formula, symmetry, system, method, remark, atomic volume [A^3/atom], experimental value
tin titanium nitride SnTiN₂, "R3̄m, No. 166", -, GGA-PBEsol, -, 12, -
Ti₂TaNbAl₁₂ intermetallic, "Pmmm, No. 47", uniaxial strain ε = -2% along [100], GGA-PBEsol, -, 15, -
LiGaO₂ (lithium metagallate), "I4₁/amd, No. 141", -, GGA-PBE, -, 9, LiGaO2 (Pna21): volume = 10.75 Å³/atom (diffraction)
cobalt nickel silicide CoNi₃Si₄, "R3, No. 146", uniaxial strain ε = +1% along [0001], LDA, -, 11, -
InAlSb2, P3m1, -, PET-MAD-S 1.6 (machine-learned potential), -, 32, -
Zr2CIn MAX phase, P63/mmc, -, GGA-PBEsol, -, 18, -
AlBNAs, "R3m, No. 160", -, rev-vdW-DF2, -, 13, -
sodium titanium tin oxide Na₈Ti₃SnO₁₂, "C2, No. 5", at p = 2 GPa, GGA-PBEsol, -, 11, -
matlockite-type SrFBr, -, -, PET-OMAD-S (machine-learned potential), -, 21, -
EuFeCo₄ intermetallic, "Immm, No. 71", -, PBE+U, -, 15, -
CoNi4Si10, Immm, +1.2% biaxial strain in the (001) plane, GGA-PBEsol, -, 13, -
Mo2Ti2Si3Ge, Pm, +0.5% biaxial strain in the (001) plane, PET-OMAD-S (machine-learned potential), -, 15, -
manganese telluride Mn₂Te₃, "R3̄c, No. 167", -0.8% equibiaxial strain in (0001), GGA-PBEsol, doubtful, 22, -
hafnium tungsten titanium oxide HfWTi₂O₈, "Pm, No. 6", -0.5% equibiaxial strain in (001), GGA-PBEsol, -, 11, -
Pb₂ZrTiO₆ (lead zirconate titanate 50/50), "P4mm, No. 99", -, LDA, -, 13, -
AlN (aluminium nitride), "F4̄3m, No. 216", -0.8% equibiaxial strain in (001), GGA-PBEsol, -, 10, unstrained AlN (P63mc): volume = 10.43 Å³/atom (diffraction)
rhombohedral BiAlO3, R3c, -, PBE+D3(BJ), -, 11, -
ordered Ge₀.₅Si₀.₅O₂, "Cmmm, No. 65", +0.5% equibiaxial strain in (100), PET-OMAD-S (machine-learned potential), -, 9, -
aluminum gallium magnesium oxide AlGaMgO₄, "R3m, No. 160", at p = 9 GPa, vdW-DF-C09, -, 10, -
InGaPAs, R3m, -, PBE+D3(BJ), -, 24, -
layered LiCoO2, R-3m, -1.5% biaxial strain in the (11-20) plane, GGA-PBEsol, -, 8, "unstrained LiCoO2 (R-3m): volume = 8.04 Å³/atom (298 K, diffraction)"
SiO2, P6222, -1% biaxial strain in the (10-10) plane, non-SCC DFTB (tight binding), -, 13, unstrained SiO2 (P6222): volume = 13.23 Å³/atom (diffraction)
AgCl (silver monochloride), "F4̄3m, No. 216", -, rSCAN, -, 27, AgCl (Fm-3m): volume = 21.33 Å³/atom (diffraction)
CdSnO3, Pnma, +2.25% uniaxial strain along [010], GGA-PBE, -, 13, -